DFT results

Formula	Space group	Case	Functional	Result	measured
tetragonal Ta4CoP	I422	Te on the P site, on 1 of 4 sublattice sites	PBEsol	N(E) within ~0.4 eV of EF 0.659 states/eV per atom	-
cubic Cr3Al	Pm-3n	-	LDA	N(E) within ~0.4 eV of EF 0.668 states/eV per atom	-
cubic ScHfAl4	F-43m	neutral Hf vacancy, periodic cell with 48 atoms	LDA	N(E) within ~0.4 eV of EF 0.463 states/eV per atom	-
Sc3Ir2NiSn3	P31m	neutral Sn vacancy, 27-atom cell	HSE06	N(E) within ~0.4 eV of EF 0.314 states/eV per atom	-
orthorhombic Rh5Cu2	Immm	-	r²SCAN+D3(BJ)	N(E) within ~0.4 eV of EF 1.208 states/eV per atom	-
orthorhombic RuRhAl12	Amm2	neutral B interstitial, periodic cell with 28 atoms	r²SCAN+SOC	N(E) within ~0.4 eV of EF 0.297 states/eV per atom	-
trigonal Pd2In3	P-3m1	Ga on the In site (11-fold site), on 1 of 27 sublattice sites	PBEsol	N(E) within ~0.4 eV of EF 0.271 states/eV per atom	-
YRuZn4	F-43m	-	LDA	N(E) within ~0.4 eV of EF 0.572 states/eV per atom	-
SrCu2O3	Cmmm	-	BLYP	N(E) within ~0.4 eV of EF 0.340 states/eV per atom	-
CaLa3Te4	Cmmm	neutral Ca vacancy, 32-atom cell	PBEsol	N(E) within ~0.4 eV of EF 0.561 states/eV per atom	-
orthorhombic UB2C	-	neutral C-on-B antisite, periodic cell with 32 atoms	PBEsol	N(E) within ~0.4 eV of EF 0.979 states/eV per atom	-
rhombohedral TaS2	R-3m	Ge on the S site (site 1 of 2), 25% Ge-doped	rev-vdW-DF2	N(E) within ~0.4 eV of EF 0.495 states/eV per atom	-
A15 V3Au	Pm-3n	Ti substituting for Au, 1 in 8	r2SCAN	N(E) within ~0.4 eV of EF 1.225 states/eV per atom	-
triclinic Fe4Pt5Ni4	P-1	-	PBEsol	N(E) within ~0.4 eV of EF 0.996 states/eV per atom; spin polarisation in the vicinity of the Fermi level -40.38 %; largest atomic spin magnetic moment 2.901 μB	-
tetragonal Fe4Pt3Ni7	P4/mmm	-	optB86b-vdW	N(E) within ~0.4 eV of EF 1.151 states/eV per atom; spin polarisation in the vicinity of the Fermi level -40.50 %; largest atomic spin magnetic moment 2.651 μB	-
fcc Fe	Fm-3m	Co substituting for Fe, 3.7% Co	WC	N(E) within ~0.4 eV of EF 1.377 states/eV per atom; spin polarisation in the vicinity of the Fermi level -41.34 %; total magnetic moment per cell 68.6 μB; largest atomic spin magnetic moment 2.624 μB	-
tetragonal Ba2Bi	I4/mmm	neutral Ba vacancy (8-fold site), periodic cell with 30 atoms	rev-vdW-DF2	N(E) within ~0.4 eV of EF 0.555 states/eV per atom	-
hexagonal YCo4Al	P-6m2	-	r²SCAN+rVV10	N(E) within ~0.4 eV of EF 0.759 states/eV per atom; spin polarisation in the vicinity of the Fermi level -49.26 %; largest atomic spin magnetic moment 1.798 μB	YCo4Al (alloy, P6/mmm): ordered moment 1 μB (for Co, 2 K, powder neutron diffraction)
In4Sb3AsSn4S4	R3m	-	r2SCAN	N(E) within ~0.4 eV of EF 0.088 states/eV per atom; ΔH_mix relative to InSbSnS (R3m) and InAsSnS (R3m) 2.254 meV atom⁻¹	-
In4Ga2As3Sb3	Pm	-	HSE06	N(E) within ~0.4 eV of EF 0.039 states/eV per atom	-
InSb-IV	Cmcm	Ir substituting for In (site 1 of 2), 1 in 12	r2SCAN	N(E) within ~0.4 eV of EF 0.392 states/eV per atom	-
TaPt6Ga	P4/mmm	neutral Ta-on-Ga antisite, 32-atom cell	r²SCAN+SOC	N(E) within ~0.4 eV of EF 0.444 states/eV per atom	-
Y3GeTe2	C2/m	Sc substituting for Y (site 2 of 2), 1 in 18	HSEsol	N(E) within ~0.4 eV of EF 0.290 states/eV per atom	-
trigonal AlB2N2P	P3m1	C on the P site (3-fold site), 25% C-doped	TASK	N(E) within ~0.4 eV of EF 0.066 states/eV per atom	-